Computed values

According to GGA-PBEsol, tetragonal ordered Al0.8Ga0.2N (I-4, tetragonal) has a hole mass (harmonic mean over directions) of 0.614 m_e, a shear modulus (Hill average) of 116.3 GPa, a Young's modulus (Hill average) of 292.1 GPa, an elastic constant C11 of 323.8 GPa and an elastic constant C12 of 117.0 GPa.

At the rev-vdW-DF2 level, orthorhombic ordered CrTeCl0.5I0.5 (Pmm2, orthorhombic) (in the unit cell of Cr2Se2ClI) shows a mean distance to the nearest neighbour of 2.523 Å and a mean distance from the Te site to its 4 nearest neighbours of 2.640 Å.

At the GGA-PBEsol level, orthorhombic NbTi3Si2 (Cmcm, orthorhombic) shows a formation energy of -0.73 eV/atom.

According to GGA-PBEsol, tetragonal ordered Sn0.1Ge0.9 (I-4m2, tetragonal) has a density of states within about 0.2 eV of the Fermi level of 0.037 states/eV per atom.

According to r²SCAN, Ni5Cu3In4 (P3m1) (at 12 GPa) has a volume of 13.0 Å³/atom.

According to r²SCAN, TiW2CrN4 (P3m1) has a volume of 9.6 Å³/atom.

According to GGA-PBEsol, monoclinic MoZn2O4 (C2/c, monoclinic) (remark: doubtful: the cell may not be fully relaxed) has a hole mass (harmonic mean over directions) of 0.308 m_e.

In experiments on unstrained CdS (phase not stated), the band gap is 2.4 eV (bulk macrocrystals). According to revM11, rock-salt CdS (Fm-3m, cubic) (+3.6% (111) biaxial strain) has a calculated band gap of 5.63 eV.

At the DFT-LDA level, trigonal Hf3SSeTe4 (P3m1, trigonal) (remark: doubtful: it includes the strain energy of another functional's geometry) shows a formation energy of -1.02 eV/atom.

At the GGA-PBEsol level, tetragonal Cs2I3BrF2 (I4mm, tetragonal) shows a calculated smallest direct gap of 1.432 eV.

At the r²SCAN level, triclinic MoPbSe4 (P-1, triclinic) (remark: doubtful: so small a gap may close between the k-points) shows a calculated band gap of 0.07 eV.

According to PET-OMat-S (machine-learned potential), orthorhombic ordered Nb3Al0.5Ga0.5C (Amm2, orthorhombic) (under biaxial strain of +3% in the (010) plane, other dimensions fixed) has an energy relative to the unstrained cell of 29.78 meV/atom and a mean in-plane stress, positive in tension of 9.778 GPa.

At the GGA-PBEsol level, monoclinic SnZnAg2STe3 (Cm, monoclinic) (-1% (001) biaxial strain) shows a longest distance from Zn to its first shell of neighbours of 2.667 Å and a strain normal to the (001) plane of 1.337 %.

At the GGA-PBEsol level, tetragonal ordered Zr0.5Ti0.5PtPd2 (P4/mmm, tetragonal) shows a formation energy of -0.84 eV/atom.

At the r²SCAN+rVV10 level, Ru2O2I3Br (C2) shows a density of 6.131 g/cm³, a mean distance to the nearest neighbour of 2.264 Å, a lattice constant a of 5.396 Å, a lattice constant b of 12.93 Å, a lattice constant c of 5.404 Å and a β of the conventional cell of 93.33 °.

According to GFN1-xTB (tight binding), tetragonal Cu2AgI4 (P-42m, tetragonal) (remark: without LO-TO splitting) has a highest zone-center phonon frequency of 190 cm-1.

At the r²SCAN level, rhombohedral ordered Si0.125Ge0.875N2 (R-3, rhombohedral) shows a lattice constant a of 6.578 Å, a lattice constant c of 16.12 Å, a density of 6.274 g/cm³ and a mean distance to the nearest neighbour of 1.635 Å.

At the PET-MAD-S 1.6 (machine-learned potential) level, tetragonal ordered PtCdSe0.5Te1.5 (I4/mmm, tetragonal) shows a formation energy of -0.11 eV/atom.

According to HISS, orthorhombic ordered Sr2InAu3Sn1.5Ge2.5 (Fmm2, orthorhombic) has a volume of 23.2 Å³/atom.

At the MACE-MPA-0 (machine-learned potential) level, Ca2TaTiO6 (R3) shows a lowest optical phonon at the zone centre (negative if imaginary) of 124.5 cm⁻¹.

At the PET-MAD-S 1.6 (machine-learned potential) level, monoclinic AlSc4YN6 (P2/m, monoclinic) shows a volume of 11.4 Å³/atom.

According to r²SCAN+D3(BJ), orthorhombic TlScTe3 (Cmc21, orthorhombic) (in the unit cell of ScInTe3) (remark: doubtful: the gap is so narrow that the bands may be crossed or inverted) has a calculated band gap of 0.03 eV.

In the lab, Mg3N2 (Ia-3) shows a refractive index of 2.3 (film, at 886 nm, spectroscopic ellipsometry). At the HSE12s level, anti-La2O3-type Mg3N2 shows an onset of strong absorption (10 per μm) of 4.036 eV, a reflectance at 589 nm of 14.18 %, a refractive index at 589 nm of 2.208, an extinction coefficient at 589 nm of 0.000, a refractive index at 193 nm of 2.353 and an extinction coefficient at 193 nm of 1.122.

According to HSE, cubic NbCrBa2O6 (Fm-3m, cubic) (+0.8% [111] uniaxial strain) (remark: not the ground state) has a largest spin moment on one atom of 2.805 μB.

At the GGA-PBEsol level, Nb3WMo3 (Fmm2) shows a volume of 16.2 Å³/atom.

At the SG4 level, tetragonal Ga3NbHf4 (I4/mmm, tetragonal) (in the unit cell of Ti4NbGa3) shows a density of states within about 0.2 eV of the Fermi level of 0.288 states/eV per atom.

At the r²SCAN level, orthorhombic HfAg2Cs2Se4 (C222, orthorhombic) shows a volume of 32.2 Å³/atom.

At the optPBE-vdW level, cubic AlNiTi6 (Pm-3, cubic) (-0.5% (001) biaxial strain) shows a density of states within about 0.2 eV of the Fermi level of 1.435 states/eV per atom, an energy relative to the unstrained cell of 0.632 meV/atom and a mean in-plane stress, positive in tension of -1.007 GPa.

According to PBEsol+DMFT, monoclinic V2OH2F2 (C2/c, monoclinic) has a largest lasting moment of a d shell in the paramagnet of 2.001 μB and a largest instantaneous moment of a d shell of 2.286 μB.

According to PBEsol+D3(BJ), KLiTlAs (R3m) has an elastic constant C13 of 16.12 GPa, an elastic constant C33 of 34.29 GPa, an elastic constant C44 of 14.14 GPa, a Poisson's ratio (Hill average) of 0.265, a longitudinal speed of sound in a polycrystal of 2.992 km/s and a transverse speed of sound in a polycrystal of 1.692 km/s.

According to BEEF-vdW, C4O2Se4 (P21/c) (at 3 GPa) has a calculated band gap of 2.38 eV.

According to WC, VRu3 (Pm-3m) has a volume of 13.3 Å³/atom.